TaNb2N3 in Cm by PET-OMAD-S (machine-learned potential) => V/N 10.7 Å³ per atom
MgZn3O4 in P3m1 by PET-OMAD-S (machine-learned potential) => V/N 11.8 Å³ per atom
WAsBr in Pm by PET-OMAD-S (machine-learned potential) (remark: doubtful: it includes the strain energy of another functional's geometry) => E_f 0.02 eV atom⁻¹
(10-10) Fe2P-type barium chloride surface, film thickness 13.9 Å by PBEsol => IP 6.86 eV
BaPb2Ti3O9 in P3m1 by revPBE => V/N 13.5 Å³ per atom
WMoSe2Te2 in P3m1, substitutional bismuth impurity at the selenium site (site 1 of 4), substitution level 1/16 by rVV10 (remark: doubtful: the moment doesn't fit the electron count, so bands are partly filled on this k-mesh) => computed energy gap between occupied and unoccupied states 0.000 eV
WMoS4 in R3m by r²SCAN0 => computed largest energy gap near the Fermi level 2.168 eV, computed energy gap between occupied and unoccupied states 2.168 eV; vs experimental value: Mo0.5W0.5S2 (R3m): band gap 2.2 eV (nanostructure, 1 layer, 295 K, scanning tunnelling spectroscopy)
TaSiAs in P4/nmm by LDA (remark: doubtful: it includes the strain energy of another functional's geometry) => E_f -0.57 eV atom⁻¹